{"compound": "Cu2Ni2O5", "space_group": "P3m1", "method": "r2SCAN+U", "formation energy from the elements [eV per atom]": -0.81}
{"compound": "Ba2FeCoZn2As4", "space_group": "P-4m2", "method": "r2SCAN meta-GGA", "bulk modulus B [GPa]": 58}
{"compound": "NaCrF6", "space_group": "R-3", "method": "r2SCAN+U", "ρ [g/cc]": 2.88, "energy above the convex hull of competing phases [meV atom⁻¹]": -30}
{"compound": "rutile MnF2", "method": "HSE06 hybrid DFT", "calculated band gap [eV]": 4.81, "experimental value": "band gap = 9.0 eV (rutile)"}
{"compound": "tetragonal TiTaBO6", "space_group": "No. 113", "method": "HSE06 hybrid DFT", "calculated band gap [eV]": 3.45}
{"compound": "trigonal AlSiP", "space_group": "No. 156", "method": "AFQMC on cohesion (against r2SCAN)", "cohesive energy correction ΔE_coh from AFQMC [eV per atom]": 0.09}
{"compound": "trigonal HgP2", "space_group": "No. 164", "method": "HSE06 hybrid DFT", "calculated lowest direct bandgap [eV]": 0.52}
{"compound": "monoclinic Ca2GaSnN3", "space_group": "No. 11", "method": "r2SCAN meta-GGA", "calculated lowest direct bandgap [eV]": 1.70}
{"compound": "hexagonal BiHg3Se4I", "space_group": "No. 186", "method": "r2SCAN meta-GGA", "ρ [g/cc]": 7.40, "energy above the convex hull of competing phases [meV atom⁻¹]": 32, "cohesive energy [eV per atom]": 1.98}
{"compound": "LiAgAl2Te4", "space_group": "I-4", "system": "light: 450, lifetime: 1, gap: HSE06, bands: semilocal", "method": "HSE06, with r2SCAN's spin-orbit correction", "calculated absorber band gap in the cell [eV]": 2.59}
{"compound": "Mn2HTeBr", "space_group": "C2", "method": "r2SCAN+rVV10", "largest atomic magnetic moment [μB]": 3.54, "J_s [T]": 0.00, "ferromagnetic stabilization energy relative to the lowest competing magnetic order [meV per magnetic atom]": -99}
{"compound": "α-AgSbS2", "space_group": "C2/c", "method": "r2SCAN meta-GGA", "mean atomic volume [Å³ per atom]": 24.3, "experimental value": "volume = 23.17 Å³/atom (diffraction)"}